RbAsS2 (Cc), -1% biaxial strain in the (010) plane | SCAN+rVV10 | atomic volume: 30 Å3/atom
V3Cu (Cmmm), at 10 GPa | GGA-PBEsol | atomic volume: 12 Å3/atom
Cs3NaMoWO8 (P3m1) | HSE | atomic volume: 21 Å3/atom
AgNCO (P2_1/m), -3% uniaxial strain along [100] | PET-MAD-S 1.6+D3(BJ) (machine-learned potential) | atomic volume: 14 Å3/atom; vs measured: unstrained AgNCO (P21/m): volume 14.89 Å³/atom (diffraction)
Ba2BiTaO6 (R-3), at 15 GPa | GGA-PBEsol | atomic volume: 14 Å3/atom
W4GeSi7 (P4mm) | MS-PBEl | atomic volume: 14 Å3/atom
TaPd2Cu (I4/mmm) | r²SCAN | atomic volume: 15 Å3/atom
Hf3ZrAl2 (P-3m1) | GGA-PBEsol | atomic volume: 19 Å3/atom
YOH (R-3m) | GGA-PBEsol | atomic volume: 12 Å3/atom
SnWMoS6 (Cm) | rVV10 | atomic volume: 20 Å3/atom
CsAuClF2 (C2/m) | PBEsol+D3(BJ) | atomic volume: 25 Å3/atom
Hf2TaZr3N6 (R32) | r2SCAN+SOC | atomic volume: 12 Å3/atom